Calculated properties

When ordered PbS₀.₅Se₀.₅ [No. 166] is calculated with PBE, the computed band gap is 0.46 eV. In experiments on PbS0.5Se0.5 (alloy, Fm-3m), the band gap is 0.33 eV (300 K). We ran rev-vdW-DF2 on Ge₂SbGaTe₅ [No. 156] (-1.5% (0001) biaxial strain) and found that its cell volume per atom is 27.9 Å^3/atom. When ZrNb2PdSi4 [Pm] is calculated with PET-OMAD-S (machine-learned potential) (remark: without LO-TO splitting), the highest phonon wavenumber at q = 0 (without LO–TO splitting) is 427 cm⁻¹. We ran GW (G0W0 from PBEsol) on Mg₂TiHfO₆ [No. 146] and found that its computed direct band gap is 6.112 eV. We ran PBEsol on a nanosheet of GeMoTe₃ (remark: not the ground state) and found that its WF is 4.85 eV. When MnFeB₈ [No. 10] (ε_[001] = -3%, uniaxial) is calculated with PET-OMat-S (machine-learned potential), the energy relative to the unstrained structure is 15.88 meV atom⁻¹ and the axial stress under uniaxial loading (tensile positive) is -24.35 GPa. When RuCo₂NiSi₈ [No. 8] (ε_[001] = +2%, uniaxial) is calculated with GFN1-xTB (tight binding), the energy relative to the unstrained structure is 1.418 meV atom⁻¹ and the axial stress under uniaxial loading (tensile positive) is 1.408 GPa. When La₂ScAlO₆ [No. 87] is calculated with PBE (remark: doubtful: it includes the strain energy of another functional's geometry), the formation energy from the elements is -3.42 eV/atom. When GaNbC2 [R3m] is calculated with PBE, the conduction-band effective mass is 0.34 m_e. We ran r2SCAN on rock-salt GeC [Fm-3m] and found that its length of lattice vector a is 4.348 angstrom, its crystal density is 6.838 g/cm^3, its nearest-neighbor distance averaged over all atoms is 2.174 angstrom, its shortest bond length from C to its first coordination sphere is 2.174 angstrom and its first-shell C bond distance (max.) is 2.174 angstrom. When LaCu₂Si₂ [No. 139] is calculated with PBE, the cell volume per atom is 17.2 Å^3/atom. We ran PBE0@PBE on Sn₂Ge₂SeS₂Te [No. 6] (ε_[001] = +1.6%, uniaxial) and found that its computed direct band gap is 1.583 eV.